Computed values

When Cs2Pt3S4 (cesium platinum sulfide) [#69] is calculated with DD-PBE0, the calculated largest spacing between adjacent energy levels near the Fermi level is 2.900 eV and the calculated E_LUMO − E_HOMO is 2.900 eV.
We ran HSE06 hybrid DFT on Al7P3As4 [#1] and found that its calculated largest spacing between adjacent energy levels near the Fermi level is 2.114 eV and its calculated E_LUMO − E_HOMO is 2.114 eV.
When an iodine dopant on a selenium site (site 2 of 3) in HfSn3S5Se3 [#8] (1 in 6) is calculated with MN15-L, the calculated largest spacing between adjacent energy levels near the Fermi level is 0.753 eV and the calculated E_LUMO − E_HOMO is 0.000 eV.
When a chlorine dopant on an oxygen site (site 3 of 3) in double perovskite lanthanum zinc titanate (1 in 24) is calculated with HSE06 hybrid DFT, the calculated largest spacing between adjacent energy levels near the Fermi level is 2.895 eV, the calculated E_LUMO − E_HOMO is 1.905 eV, the total spin magnetic moment of the cell is 1 μ_B and the largest local magnetic moment (spin contribution) is 0.701 μ_B. Measurements on undoped La2ZnTiO6 (P21/c) find a band gap of 3.9 eV (powder, diffuse reflectance).
We ran HSE06 hybrid DFT on a sulfur dopant on a selenium site (site 4 of 6) in BiSb3Se6 [#11] (1 in 24) and found that its calculated largest spacing between adjacent energy levels near the Fermi level is 0.867 eV and its calculated E_LUMO − E_HOMO is 0.867 eV.
When an indium dopant on a calcium site (site 1 of 3) in Ca5MgS6 (calcium magnesium sulfide) [#12] (5% In) is calculated with HSEsol, the calculated largest spacing between adjacent energy levels near the Fermi level is 1.845 eV, the calculated E_LUMO − E_HOMO is 0.788 eV, the total spin magnetic moment of the cell is 1 μ_B and the largest local magnetic moment (spin contribution) is 0.341 μ_B.
When an iron dopant on a sulfur site in gallium monosulfide (GaS) [#166] (1 in 26) is calculated with r2SCAN meta-GGA, the calculated largest spacing between adjacent energy levels near the Fermi level is 0.736 eV and the calculated E_LUMO − E_HOMO is 0.736 eV. When GaS (3-layer polytype, R-3m) is measured, the band gap is 2.55 eV (film, room-temperature photoluminescence).
When a neutral Zn vacancy in Mg4CdZnO6 [C2/m] (48-atom cell) is calculated with r2SCAN meta-GGA, the calculated largest spacing between adjacent energy levels near the Fermi level is 3.303 eV and the calculated E_LUMO − E_HOMO is 0.000 eV.
When a sulfur dopant on a selenium site in Rb2SeCl6 [#225] (1 in 4) is calculated with HSE06 hybrid DFT, the calculated largest spacing between adjacent energy levels near the Fermi level is 3.044 eV and the calculated E_LUMO − E_HOMO is 3.044 eV.
We ran HSEsol on beta-magnesium molybdate and found that its calculated largest spacing between adjacent energy levels near the Fermi level is 5.351 eV and its calculated E_LUMO − E_HOMO is 5.351 eV. In the lab, MgMoO4 (C2/m) shows an optical gap of 4.97 eV (the energy at which the edge's Urbach tails converge, from 100 to 500 K, by optical absorption, on a single crystal).
When a zinc dopant on an aluminum site (site 2 of 2) in ordered Ga0.4Al0.6N [#44] (1 in 15) is calculated with HSE06 hybrid DFT, the calculated largest spacing between adjacent energy levels near the Fermi level is 3.961 eV and the calculated E_LUMO − E_HOMO is 0.000 eV. Experiment gives Ga0.4Al0.6N (alloy, P63mc) a band gap of 5.0 eV (film, 10 K, band-edge photoluminescence peak).
When a neutral iodine monovacancy (site 3 of 3) in Y2I3 (yttrium iodide) [#12] (30-atom cell) is calculated with MS0, the calculated largest spacing between adjacent energy levels near the Fermi level is 0.756 eV and the calculated E_LUMO − E_HOMO is 0.756 eV.